Simulation summary

Crystal & Space group & System & Theory & Remark & Result & measured \\
\hline
monoclinic ordered Hf₀.₅Ti₀.₅SeTe & Pm, No. 6 & under biaxial strain of +0.5% in the (100) plane & rVV10 & - & cell volume per atom 27.2 Å^3/atom & - \\
KAgC2 & P42/mmc & - & r²SCAN & - & calculated direct gap E_g,dir 2.899 eV & - \\
tetragonal ordered Cs₀.₅Rb₀.₅LiTe & P4mm, No. 99 & - & AM05 & - & ΔE_f -1.03 eV per atom & - \\
tetragonal Zr₄AgGa & I422, No. 97 & -0.8% uniaxial strain parallel to [100] & r²SCAN & - & density of states N(E) averaged over approximately E_F ± 0.2 eV 1.041 states/eV per atom; strain energy per atom 0.418 meV per atom; uniaxial tensile stress (negative in compression) -0.682 GPa & - \\
CoS & F-43m & - & GGA-PBEsol & - & cell volume per atom 14.6 Å^3/atom & CoS (P63/mmc): volume 12.66 Å³/atom (diffraction) \\
orthorhombic PbCdTe₂ & Pmc2₁, No. 26 & - & DFT-LDA & - & ΔE_f -0.18 eV per atom & - \\
Cu3VO3Te & R3m & - & PET-OMAD-S (machine-learned potential) & without LO-TO splitting & top zone-centre optical mode 703 cm^-1 & - \\
trigonal CaScCu₂Ge₂ & P3̄m1, No. 164 & - & HSE12 & - & lowest optical-branch frequency at the BZ center (negative for an imaginary mode) 48.13 cm^-1 & - \\
monoclinic SrGe₂Cl₆ & C2/m, No. 12 & - & r2SCAN+rVV10 & - & ρ_calc 3.083 g/cc; average distance from each atom to its closest neighbor 2.604 angstrom; lattice constant a 16.16 angstrom; cell length b 4.120 angstrom; c 7.232 angstrom; ∠(a, c) of the conventional cell 94.28 ° & - \\
Ni2CuSn & I4/mmm & - & HSE & doubtful: it relaxed to a cell whose proportions differ from the given one's by over 8% & density of states N(E) averaged over approximately E_F ± 0.2 eV 0.406 states/eV per atom; average Fermi velocity 8.143 10⁵ m/s & - \\
K6Hg3O & C2/m & at 3 GPa & GGA-PBEsol & - & density of states N(E) averaged over approximately E_F ± 0.2 eV 0.500 states/eV per atom & - \\
tetragonal BaBe₂P₂ & I4/mmm, No. 139 & - & EV93 & - & harmonic mean of the directional hole effective masses 0.243 m₀ & - \\
orthorhombic magnesium metasilicate & Ibam, No. 72 & - & GGA-PBEsol & - & lowest optical-branch frequency at the BZ center (negative for an imaginary mode) 18.19 cm^-1; average ε_∞ 2.407; long-wavelength index of refraction (isotropic average) 1.551 & MgSiO3 (Pbca): electronic permittivity 2.69 (along b, 60 K, polarised infrared reflectance); MgSiO3 (clinoenstatite): refractive index 1.654 (at 589 nm, single listed index) \\
cubic Ba₂TlTaO₆ & Fm3̄m, No. 225 & -0.8% uniaxial strain parallel to [001] & HSE & without LO-TO splitting & top zone-centre optical mode 827 cm^-1 & - \\
triclinic RbCdBiBr₃Cl₃ & P1, No. 1 & - & PET-OMAD-S (machine-learned potential) & - & ΔE_f -1.22 eV per atom & - \\
tetragonal BeCu₂SnTe₄ & I4̄, No. 82 & - & rSCAN & doubtful: the gap is so narrow that the bands may be inverted & harmonic mean of the directional hole effective masses 0.162 m₀ & - \\
2H-gallium(III) arsenide & - & under biaxial strain of -1% in the (112̄0) plane & r²SCAN & - & lattice strain perpendicular to the (112̄0) planes 0.567 % & - \\
antiperovskite La₃InO & Pm3̄m, No. 221 & - & r²SCAN & - & cell volume per atom 26.3 Å^3/atom & - \\
trigonal Mn₉Co₂Pt & P3̄m1, No. 164 & - & PBEsol+DMFT & - & largest lasting magnetic moment of any d shell in the paramagnetic regime 0.823 μB; largest unscreened (instantaneous) d-shell local moment 2.211 μB; quasiparticle mass enhancement 1.917 & - \\
tetragonal aluminum nitride & P4₂/mnm, No. 136 & under biaxial strain of +2% in the (110) plane & B3PW91 & - & calculated direct gap E_g,dir 5.346 eV & AlN (F-43m): smallest direct gap 5.93 eV (film, spectroscopic ellipsometry) \\
rhombohedral NbMoCN & R3m, No. 160 & - & GGA-PBEsol & - & ΔE_f -0.54 eV per atom & - \\
Mg2In & I4/mmm & - & GGA-PBEsol & - & calculated band gap 0.00 eV & Mg2In (P-62m): band gap 0 eV (a metal, no gap) \\
InGa2P2As & I-4m2 & - & rSCAN & - & calculated direct gap E_g,dir 1.176 eV & - \\
rhombohedral strontium dithionate & R3, No. 146 & - & r2SCAN+D3(BJ)-ATM & - & harmonic mean of the directional hole effective masses 2.152 m₀ & - \\
trigonal CaBeZn₂S₄ & P3m1, No. 156 & - & PET-OMat-S (machine-learned potential) & - & ΔE_f -1.01 eV per atom & - \\
tetragonal ZrVP & I4/mmm, No. 139 & - & r²SCAN & - & ρ_calc 6.210 g/cc; average distance from each atom to its closest neighbor 2.566 angstrom; lattice constant a 3.650 angstrom; c 13.90 angstrom; average P-site bond length (9 nearest neighbors) 2.616 angstrom & - \\
cubic IrAgCuAl & F4̄3m, No. 216 & - & HSE & - & bulk modulus 173 GPa & - \\
VNiGa2 & P4/mmm & - & HSE & - & calculated band gap 0.00 eV & - \\
orthorhombic HfNb₂Si₆ & C222, No. 21 & - & PET-OMat-S (machine-learned potential) & - & ΔE_f -0.51 eV per atom & - \\
monoclinic LaSeO₃H & P2₁/m, No. 11 & - & HSE & without LO-TO splitting & top zone-centre optical mode 1099 cm^-1 & - \\
monoclinic ordered Ge₀.₆₂₅Si₀.₃₇₅ & Cm, No. 8 & under biaxial strain of +2% in the (010) plane & B3LYP+SOC & - & cell volume per atom 23.3 Å^3/atom & - \\
cubic Sr₂ScAuO₆ & Fm3̄m, No. 225 & fixed Ba₂ScAuO₆ cell & HSE & - & calculated band gap 3.11 eV & - \\